Within DFT-PBEsol, TaNbGe (P3m1) is found to have a ρ of 10.80 g/cc, an avg. NN distance rNN of 2.621 Å, a unit-cell parameter a of 3.305 Å, a cell parameter along the c axis of 5.629 Å and a mean Ge-site bond distance (CN = 6) of 2.623 Å. AlP3N4 (P-43m) was studied in DFT-PBEsol, where its ρ equals 3.248 g/cc, its avg. NN distance rNN equals 1.927 Å, its unit-cell parameter a equals 4.481 Å and its mean P-site bond distance (CN = 4) equals 1.912 Å. Within DFT-PBEsol, rocksalt RbF (Fm-3m, cubic) is found to have a ρ of 3.931 g/cc, an avg. NN distance rNN of 2.805 Å, a unit-cell parameter a of 5.609 Å and a mean F-site bond distance (CN = 6) of 2.805 Å. When it is measured, the density is 3.8665 g/cm³ (NaCl structure) and a = 5.64 Å (298 K). Within DFT-PBEsol, NaZn3 (Pm-3m, cubic) is found to have a ρ of 5.364 g/cc, an avg. NN distance rNN of 2.884 Å, a unit-cell parameter a of 4.078 Å and a mean Zn-site bond distance (CN = 12) of 2.884 Å. RuWMo2 (Fm-3m, cubic) was studied in DFT-PBEsol, where its ρ equals 13.17 g/cc, its avg. NN distance rNN equals 2.692 Å, its unit-cell parameter a equals 6.218 Å and its mean Ru-site bond distance (CN = 8) equals 2.692 Å. Within DFT-PBEsol, bcc K (-0.8% equibiaxial strain in (110)) is found to have a ρ of 0.923 g/cc, an avg. NN distance rNN of 4.482 Å, a shortest K–neighbor distance in the first coordination shell of 4.482 Å, a maximum first-shell K–neighbour separation r_max of 4.527 Å and a perpendicular strain ε⊥ along the (110) normal of 0.682 %. Measurements on unstrained K (cubic, Im-3m) find a density of 0.86 g/cm³ (293 K). BaAlGe (I41md) was studied in DFT-PBEsol, where its ρ equals 4.847 g/cc, its avg. NN distance rNN equals 2.832 Å, its unit-cell parameter a equals 4.614 Å, its cell parameter along the c axis equals 15.25 Å and its mean Ba-site bond distance (CN = 12) equals 3.479 Å. YPt2 (Fd-3m, cubic) was studied in DFT-PBEsol, where its ρ equals 14.53 g/cc, its avg. NN distance rNN equals 2.840 Å, its unit-cell parameter a equals 7.594 Å and its mean Pt-site bond distance (CN = 6) equals 2.685 Å. In experiments on YPt2 (Fd-3m), a = 7.59 Å (C15). Within DFT-PBEsol, LaSBr (P4/nmm, tetragonal) is found to have a ρ of 5.566 g/cc, an avg. NN distance rNN of 2.890 Å, a unit-cell parameter a of 4.403 Å, a cell parameter along the c axis of 7.723 Å and a mean Br-site bond distance (CN = 12) of 3.245 Å. Experimentally, LaSBr (CeSI type, orthorhombic, Pbca) has a density of 4.72 g/cm³ (X-ray density). Heusler TiRu2Al was studied in DFT-PBEsol, where its ρ equals 8.409 g/cc, its avg. NN distance rNN equals 2.609 Å, its unit-cell parameter a equals 6.026 Å and its mean Ru-site bond distance (CN = 8) equals 2.609 Å. ordered CsI0.75Cl0.25 (Im-3m, cubic) was studied in DFT-PBEsol, where its ρ equals 4.549 g/cc, its avg. NN distance rNN equals 3.830 Å, its unit-cell parameter a equals 8.845 Å, its average bond length from Cl to its 8 closest atoms equals 3.830 Å and its average bond length from I to its 8 closest atoms equals 3.830 Å. Within DFT-PBEsol, zincblende ZnS (-0.8% equibiaxial strain in (001)) is found to have a ρ of 4.252 g/cc, an avg. NN distance rNN of 2.312 Å, a shortest S–neighbor distance in the first coordination shell of 2.312 Å and a maximum first-shell S–neighbour separation r_max of 2.312 Å. In the lab, unstrained ZnS (sphalerite, F-43m) shows a density of 4 g/cm³ (specific gravity). Within DFT-PBEsol, bcc Re is found to have a ρ of 21.05 g/cc, an avg. NN distance rNN of 2.672 Å, a unit-cell parameter a of 3.086 Å and a min. NN distance for Re of 2.672 Å. Experiment gives Re (hexagonal, P63/mmc) a density of 21.04 g/cm³ (293 K). beta′-MgAg (+4.5% equibiaxial strain in (001)) was studied in DFT-PBEsol (remark: doubtful: the k-mesh, or the interpolation on it, may be too coarse), where its ρ equals 5.969 g/cc, its avg. NN distance rNN equals 2.885 Å, its shortest Mg–neighbor distance in the first coordination shell equals 2.885 Å, its maximum first-shell Mg–neighbour separation r_max equals 2.885 Å and its perpendicular strain ε⊥ along the (001) normal equals -4.950 %. Experimentally, unstrained MgAg (beta', Pm-3m) has a density of 6.013 g/cm³ (single crystal, 350 K). Rb3VO8 (I-42m, tetragonal) was studied in DFT-PBEsol, where its ρ equals 3.832 g/cc, its avg. NN distance rNN equals 1.827 Å, its unit-cell parameter a equals 6.955 Å, its cell parameter along the c axis equals 7.798 Å and its mean V-site bond distance (CN = 8) equals 1.921 Å. CSiGe2 (P-4m2, tetragonal) was studied in DFT-PBEsol, where its ρ equals 4.726 g/cc, its avg. NN distance rNN equals 2.141 Å, its unit-cell parameter a equals 3.557 Å, its cell parameter along the c axis equals 5.148 Å and its mean C-site bond distance (CN = 4) equals 2.081 Å. Within DFT-PBEsol, body-centered cubic Ta is found to have a ρ of 17.03 g/cc, an avg. NN distance rNN of 2.841 Å, a unit-cell parameter a of 3.280 Å and an average bond length from Ta to its 8 closest atoms of 2.841 Å. Experiment gives it a density of 16.65 g/cm³ (initial density of shock-compression samples) and a = 3.304 Å. ordered BaMg2Sb0.5As1.5 (Cm, monoclinic) was studied in DFT-PBEsol, where its ρ equals 4.306 g/cc, its avg. NN distance rNN equals 2.834 Å, its unit-cell parameter a equals 17.40 Å, its lattice parameter b equals 4.538 Å, its cell parameter along the c axis equals 7.863 Å and its β (conventional cell) equals 116.8 °. ordered Ga0.5Al0.5Sb (R-3m, rhombohedral) was studied in DFT-PBEsol, where its ρ equals 6.080 g/cc, its avg. NN distance rNN equals 2.845 Å, its unit-cell parameter a equals 3.973 Å, its cell parameter along the c axis equals 20.39 Å and its mean Sb-site bond distance (CN = 6) equals 2.855 Å. Cd2SeS (P-4m2) was studied in DFT-PBEsol, where its ρ equals 5.266 g/cc, its avg. NN distance rNN equals 2.561 Å, its average bond length from S to its 4 closest atoms equals 2.540 Å and its average bond length from Se to its 4 closest atoms equals 2.624 Å. Within DFT-PBEsol, A15 V3Pt (Pm-3n) is found to have a ρ of 10.75 g/cc, an avg. NN distance rNN of 2.447 Å, a unit-cell parameter a of 4.754 Å and a mean V-site bond distance (CN = 14) of 2.762 Å. Experimentally, it has a = 4.817 Å (A15). Within DFT-r2SCAN, cubic perovskite CsCaBr3 is found to have a ρ of 3.676 g/cc, an avg. NN distance rNN of 3.093 Å, a unit-cell parameter a of 5.712 Å and a mean Ca-site bond distance (CN = 6) of 2.856 Å. As measured, it has a = 5.69 Å. As measured, CsCaBr3 (Pm-3m) has a density of 3.72 g/cm³ (Eu2+-doped). Within DFT-PBEsol, Nb2Zr2CN (P4mm) is found to have a ρ of 7.393 g/cc, an avg. NN distance rNN of 2.202 Å, a unit-cell parameter a of 3.121 Å, a cell parameter along the c axis of 9.093 Å and a mean distance between the Zr site and its first-shell neighbors of 2.264 Å. Within DFT-PBEsol, 2H delafossite AgCoO2 is found to have a ρ of 7.718 g/cc, an avg. NN distance rNN of 1.948 Å, a unit-cell parameter a of 2.843 Å, a cell parameter along the c axis of 12.22 Å and a mean Co-site bond distance (CN = 6) of 1.895 Å.